Simulation summary

r2SCAN meta-GGA gives AlSn (space group P-6m2) an atomic volume of 25 A^3/atom. revPBE+D3 predicts that CdO₂Zn (space group P4̄m2) (+1.5% strain applied along the [100] axis) has an atomic volume of 15 A^3/atom. SevenNet-0+D3(BJ) (machine-learned potential) predicts that tetragonal HfO₂ has an atomic volume of 11 A^3/atom. Experimentally, HfO2 (P21/c) has a volume of 11.53 Å³/atom (diffraction). MACE-MPA-0 (machine-learned potential) predicts that YLuO3 (space group P63/mmc) (-1.2% uniaxial strain along [0001]) has an atomic volume of 15 A^3/atom.